Computed values

bismuth sulfide (Bi2S3) (space group Pnma, orthorhombic), +2% uniaxial strain along [010] | PBE+D3(BJ) | average electron effective mass 0.37 m₀; vs lab value: Bi2S3 (Pnma): electron mass = 0.76 m_e (polycrystal, 3.4e+19 carriers per cm³, 295 K)
CaMg2Sb2 (space group P-3m1, trigonal), +1.2% biaxial strain in the (10-10) plane | PBE0@PBE | calculated lowest direct band-gap energy E_dir 2.674 eV
CsCl-type ruthenium aluminide | DFT-LDA (remark: without LO-TO splitting) | highest phonon wavenumber at q = 0 (without LO–TO splitting) 327 1/cm
MnCuCd2 (space group P4/mmm) | DFT-LDA | total magnetic moment per atom 0.96 Bohr magnetons per atom
GaAl3In2N6 (space group P3m1) | PET-MAD-S 1.6 (machine-learned potential) | lowest optical-branch frequency at the BZ center (negative for an imaginary mode) 62.58 1/cm
CoNi3Si8 (space group P4/mmm, tetragonal), +1.12% shear strain between [110] and [001] | DFT (PBEsol) | calculated bandgap energy 0.00 eV
W4S7Se (space group P3m1, trigonal), -3% uniaxial strain along [11-20] | r2SCAN meta-GGA (remark: doubtful) | average electron effective mass 0.55 m₀
Cr2SbTe (space group P-6m2, hexagonal), -1.2% biaxial strain in the (0001) plane | AM05 | total magnetic moment per atom 1.45 Bohr magnetons per atom
In2Al2AsSb3 (space group Pmm2, orthorhombic) | DFT (PBEsol) | cell parameter a 4.405 Å | b 4.426 Å | length of lattice vector c 12.36 Å | calculated density 4.987 g/cm^3 | mean distance to the closest neighbouring atom 2.650 Å | shortest In–neighbor distance in the first coordination shell 2.670 Å
CrNiSb (space group P-62m), +1% biaxial strain in the (0001) plane | PET-OMat-S (machine-learned potential) | elastic strain energy 1.143 meV per atom | mean in-plane stress σ_∥ (positive = tensile) 1.068 GPa
Al2PSb (space group R3m, rhombohedral) | HSE06@PBE | calculated bandgap energy 1.04 eV
ReFePtNi (space group Pmmm) | rSCAN (remark: not the ground state) | total magnetic moment per atom 0.83 Bohr magnetons per atom